Calculated properties

formula  space group  system  method  remark  result  experimental value
orthorhombic GeSn₃O₈  #47  -  DFT (r2SCAN)  without LO-TO splitting  top zone-centre optical mode 825 1/cm  -
tetragonal Pt-Ag-Au compound Pt₂AgAu₅  #139  -1% [110] uniaxial strain  DFT (PBEsol)  -  V/N 16.4 Å³ per atom  -
Sc3NiZn2  P4/mmm  -  DFT (r2SCAN)  -  D(E) averaged from about 0.2 eV below to about 0.2 eV above EF 0.684 states/eV per atom; unscreened plasma energy averaged over polarisation directions 4.816 eV; unscreened plasma energy in the basal plane 4.968 eV; free-carrier plasma energy in the c direction 4.498 eV; orientation-averaged ρλ product 10.33 10⁻¹⁶ Ω m²; (ρλ)_ab 9.950 10⁻¹⁶ Ω m²  -
PtIr2Cu3  P-6m2  -  DFT (r2SCAN)  without LO-TO splitting  top zone-centre optical mode 237 1/cm  -
orthorhombic molybdenum monoarsenide  #63  -  hybrid DFT (HSE06)  -  calculated band gap 0.00 eV  -
hexagonal BaCaOTe  #186  -  DFT (LDA)  without LO-TO splitting  top zone-centre optical mode 553 1/cm  -
ZnInAlS4  I-4  +1.5% biaxial strain in the (100) plane  DFT (r2SCAN)  -  V/N 23.0 Å³ per atom  -
Zr5TiN6  P-6m2  -  DFT (PBEsol)  -  intrinsic resistivity at 300 K 16.0 μΩ cm  -
tetragonal Ca-Y-Ni compound CaYNi₂  #123  -  DFT (PBEsol)  without LO-TO splitting  top zone-centre optical mode 220 1/cm  -
monoclinic sodium tin hydride (NaSnH)  #11  -  hybrid DFT (HSE06)  -  V/N 21.8 Å³ per atom  -
TlGa4AlP6  P3m1  -  HISS  -  calculated band gap 1.78 eV  -
TaNbGaB  Cm  -  optB88-vdW  doubtful: it includes the strain energy of another functional's geometry  ΔH_mix relative to Ta₂GaB (R3m) and Nb₂GaB (R3m) -0.483 meV per atom  -
C11b Cr2Al  I4/mmm  +1% uniaxial strain along [100]  SCAN  -  D(E) averaged from about 0.2 eV below to about 0.2 eV above EF 0.729 states/eV per atom; mean Fermi speed 3.214 10⁵ m/s; E_strain 1.326 meV per atom; uniaxial stress (+ tensile, − compressive) 3.080 GPa  -
hexagonal dilithium peroxide  #189  -  PBEsol0  -  calculated minimum direct band gap 5.785 eV  LiO (P63/mmc): optical gap = 3.0 eV (powder, 295 K, UV/Vis diffuse reflectance)
tetragonal Pt-Au-In compound PtAu₂In  #119  -  DFT (PBEsol)  -  D(E) averaged from about 0.2 eV below to about 0.2 eV above EF 0.318 states/eV per atom; mean Fermi speed 9.077 10⁵ m/s; G_VRH 28.25 GPa; Young's modulus E in the Hill approximation 80.34 GPa; elastic stiffness c11 198.7 GPa; elastic stiffness c12 173.0 GPa  -
tetragonal magnesium platinum silicide (MgPt₂Si)  #139  -  PET-OMat-S (machine-learned potential)  -  lowest zone-center optical phonon frequency (negative if imaginary) -29.95 1/cm  -